Q: What does GGA-PBEsol give for InAs (indium arsenide) (P63/mmc, hexagonal)?
A: The average volume per atom is 22.9 Å³/atom.
Measurements on InAs (F-43m) find a volume of 27.79 Å³/atom (diffraction).

Q: What does GGA-PBEsol give for W3VC2N2 (R-3m, rhombohedral)?
A: The elastic stiffness coefficient c33 is 488.3 GPa, the elastic stiffness coefficient c44 is 200.5 GPa, the Poisson's ratio (Voigt–Reuss–Hill average) is 0.333, the longitudinal acoustic velocity (polycrystalline average) is 6.330 km/s, the polycrystalline shear wave velocity is 3.168 km/s and the elastic Debye temperature θD is 495.1 K.

Task: estimate the GGA-PBEsol result for SrMn2NAs (Cmcm).
Answer: highest spin moment of any atom 2.175 μ_B

Q: What does MACE-MPA-0 (machine-learned potential) give for MgInI2Cl (P4/mmm)?
A: The average volume per atom is 33.5 Å³/atom.

Task: estimate the PET-OMat-S (machine-learned potential) result for BeZnSnPbBi4 (I-4, tetragonal).
Answer: E_form 0.18 eV atom⁻¹

Task: estimate the GGA-PBEsol result for Ta2Mn2Ir3Rh (Fmmm, orthorhombic).
Answer: average volume per atom 14.1 Å³/atom

Q: What does GGA-PBEsol give for BaAgZn2Ga (Imm2, orthorhombic)?
A: The E_form is -0.25 eV atom⁻¹.

Task: estimate the vdW-DF3-opt1 result for Hf5BN4 (I4/m, tetragonal).
Answer: N(E) within ~0.2 eV of EF 0.256 states/eV per atom